Compound, Space group, System, Functional, Remark, Theoretical smallest direct gap [eV], lab value
monoclinic GeP, C2/m, -, HSE06, it relaxed far from the starting structure, 2.12, band gap 0.9 eV
La3CuGeSe7, No. 173, on the r2SCAN+rVV10 structure, HSE06, -, 2.21, "band gap 2.0 eV (hexagonal, approximate value)"
Er2CdS4, Fd-3m, on the r2SCAN structure, HISS, 4f levels left out, 2.60, band gap 1.8 eV (spinel)
Li2In2GeSe6, No. 9, on the r2SCAN+rVV10 structure, GLLB-SC, -, 2.41, band gap 2.3 eV (powder)